{"formula": "TiO2", "sg": "P4_2/nmc", "xc": "DFT (PBE)", "V/N [Å3/atom]": 10, "measured": "TiO2 (P42/mnm): volume = 10.40 Å³/atom (diffraction)"}
{"formula": "NiRu", "sg": "P4/mmm", "xc": "DFT (PBEsol)", "lowest zone-center optical phonon frequency (negative if imaginary) [1/cm]": 185.9}
{"formula": "ZnAl", "sg": "Fd-3m", "xc": "DFT (PBEsol)", "mean Fermi velocity ⟨vF⟩ [10⁵ m/s]": 13.38, "isotropically averaged Drude plasma energy [eV]": 12.08, "direction-averaged ρλ [10⁻¹⁶ Ω m²]": 5.307}
{"formula": "honeycomb IrNa2O3", "case": "+2.25% strain along [100], no Poisson relaxation", "xc": "DFT (PBE)", "⟨dNN⟩ [Å]": 2.150, "shortest bond length from Ir to its first coordination sphere [Å]": 2.062, "distance from Ir to its farthest first-shell neighbor [Å]": 2.077}
{"formula": "β-SnSe", "sg": "Cmcm", "case": "-1.5% biaxial strain in the (010) plane", "xc": "LAK", "remark": "doubtful: the gap is so narrow that the bands may be inverted", "conduction-band effective mass [m0]": 0.21}
{"formula": "MoHfSi2C4", "sg": "P3m1", "case": "-1% isotropic strain within the (0001) plane", "xc": "r2SCAN meta-GGA", "lattice parameter a [Å]": 3.192, "lattice parameter c [Å]": 11.02, "density ρ [g/cm^3]": 6.465, "⟨dNN⟩ [Å]": 1.939, "shortest bond length from Hf to its first coordination sphere [Å]": 2.072, "distance from Hf to its farthest first-shell neighbor [Å]": 2.233}
{"formula": "cuprite-type Ag2O", "case": "+0.8% [110] uniaxial strain", "xc": "PET-OMat-S (machine-learned potential)", "lowest zone-center optical phonon frequency (negative if imaginary) [1/cm]": 35.53}
{"formula": "CdCl2", "case": "sheet, under an in-plane biaxial strain of -0.8%", "xc": "SevenNet-0 (machine-learned potential)", "lowest zone-center optical phonon frequency (negative if imaginary) [1/cm]": 108.3}
{"formula": "ZnSiPAs", "sg": "R3m", "case": "-3% isotropic strain within the (0001) plane", "xc": "r2SCAN meta-GGA", "density of states at the Fermi energy [states/eV per atom]": 0.296, "mean Fermi velocity ⟨vF⟩ [10⁵ m/s]": 4.574}
{"formula": "Ni3CoGeSi3", "sg": "Pm", "case": "+2% isotropic strain within the (010) plane", "xc": "MACE-MPA-0 (machine-learned potential)", "strain energy [meV per atom]": 3.523, "mean in-plane stress σ∥ (positive = tensile) [GPa]": 2.298}
{"formula": "TaRu3", "sg": "Pm-3m", "xc": "LAK", "D(E) averaged from about 0.2 eV below to about 0.2 eV above EF [states/eV per atom]": 1.099, "mean Fermi velocity ⟨vF⟩ [10⁵ m/s]": 4.848}
{"formula": "Re2La3O10", "sg": "C2/m", "case": "-2.25% (001) biaxial strain, out-of-plane dimension fixed", "xc": "DFT (PBE)", "magnetization M [Bohr magnetons per atom]": 0.0}
{"formula": "full-Heusler AlFe2Nb", "sg": "Fm-3m", "case": "+1.5% isotropic strain within the (001) plane", "xc": "DFT (PBE)", "strain energy [meV per atom]": 7.132, "mean in-plane stress σ∥ (positive = tensile) [GPa]": 6.160}
{"formula": "Zn3CdMgTe5", "sg": "R3m", "xc": "PET-OMat-S (machine-learned potential)", "ΔEf [eV per atom]": -0.5}
{"formula": "Bi2PbHfO6", "sg": "Pmm2", "xc": "SCAN", "remark": "doubtful", "directionally averaged hole effective mass (harmonic mean) [m0]": 1.131}
{"formula": "Ga2PdLa", "sg": "Cmmm", "case": "-3% [001] uniaxial strain", "xc": "DFT (PBE)", "D(E) averaged from about 0.2 eV below to about 0.2 eV above EF [states/eV per atom]": 0.659, "strain energy [meV per atom]": 5.852, "axial stress under uniaxial loading (tensile positive) [GPa]": -2.187}
{"formula": "AgO", "sg": "P4_2/mmc", "case": "+1.6% isotropic strain within the (001) plane", "xc": "r2SCAN meta-GGA", "lowest zone-center optical phonon frequency (negative if imaginary) [1/cm]": 118.5}
{"formula": "NiCoSi4", "sg": "C2/m", "xc": "DFT-LDA", "D(E) averaged from about 0.4 eV below to about 0.4 eV above EF [states/eV per atom]": 0.199}
{"formula": "CuAsF4", "sg": "Cmmm", "case": "external pressure of 12 GPa", "xc": "DFT (PBE)", "magnetization M [Bohr magnetons per atom]": 0.0}
{"formula": "BiFe4P", "sg": "P4mm", "xc": "revPBE", "D(E) averaged from about 0.4 eV below to about 0.4 eV above EF [states/eV per atom]": 0.912, "maximum site-projected spin moment [Bohr magnetons]": 2.704}
{"formula": "Pt6Si5", "sg": "P2_1/m", "case": "-3% [010] uniaxial strain", "xc": "DFT (PBEsol)", "D(E) averaged from about 0.4 eV below to about 0.4 eV above EF [states/eV per atom]": 0.158, "strain energy [meV per atom]": 6.077, "axial stress under uniaxial loading (tensile positive) [GPa]": -4.250}
{"formula": "HfLaNO2", "sg": "I2_12_12_1", "xc": "HSE06@PBE", "calculated minimum vertical band gap [eV]": 3.981, "measured": "HfLaNO2 (Pnma): band gap = 3.35 eV"}
{"formula": "Zr3HfSi2Ge2", "sg": "Pm", "xc": "DFT (PBE)", "calculated bandgap energy [eV]": 0.0}
{"formula": "ordered Sn0.375Si0.625", "sg": "P-43m", "xc": "r2SCAN meta-GGA", "density ρ [g/cm^3]": 4.088, "⟨dNN⟩ [Å]": 2.474, "lattice parameter a [Å]": 5.865, "average distance from the Si site to its 4 nearest neighbors [Å]": 2.515}
{"formula": "Al2Cu2S3Se", "sg": "C2", "xc": "PET-MAD-S 1.6+D3(BJ) (machine-learned potential)", "bulk elastic modulus [GPa]": 82}
{"formula": "Fe2BaPAs", "sg": "I4mm", "case": "+1.2% [110] uniaxial strain", "xc": "r2SCAN meta-GGA", "V/N [Å3/atom]": 19}
{"formula": "Hf4CoIr3Sb4", "sg": "P-43m", "xc": "DFT (PBEsol)", "single-crystal elastic constant C44 [GPa]": 80.49, "ν_VRH": 0.295, "aggregate compressional wave velocity VP [km s⁻¹]": 4.610, "polycrystalline transverse sound velocity [km s⁻¹]": 2.485, "θD from elastic constants [K]": 304.9}
{"formula": "WHfO5", "sg": "Pmma", "xc": "DFT (PBEsol)", "polycrystalline shear modulus in the Voigt-Reuss-Hill approximation [GPa]": 85.09, "E_VRH [GPa]": 224.3, "ν_VRH": 0.318, "aggregate compressional wave velocity VP [km s⁻¹]": 6.159, "polycrystalline transverse sound velocity [km s⁻¹]": 3.182, "θD from elastic constants [K]": 457.2}
{"formula": "TaYBa2F12", "sg": "C222", "case": "-2% [010] uniaxial strain", "xc": "PET-OMat-S (machine-learned potential)", "V/N [Å3/atom]": 16}
{"formula": "Ga4TeSeS2", "case": "sheet, under an in-plane biaxial strain of +2%", "xc": "PET-MAD-S 1.6 (machine-learned potential)", "strain energy [meV per atom]": 6.782, "average in-plane stress (tensile positive) [N/m]": 1.700}
{"formula": "AlGaInSb3", "sg": "P3m1", "xc": "MACE-MPA-0 (machine-learned potential)", "V/N [Å3/atom]": 32}
{"formula": "MoWTaP3", "sg": "P3m1", "xc": "r2SCAN meta-GGA", "D(E) averaged from about 0.4 eV below to about 0.4 eV above EF [states/eV per atom]": 0.410}